Calculated properties

formula; space group; case; experiment; theory; remark; highest zone-center phonon [cm-1]
rock-salt LiCl; No. 225; -; LiCl (Fm-3m): highest zone-centre phonon 201 cm⁻¹ (film, far-infrared transmission); PET-OMAD-S (machine-learned potential); without LO-TO splitting; 198
SnSiO4; I-4; -2.4% uniaxial strain along [001]; -; PBEsol; without LO-TO splitting; 940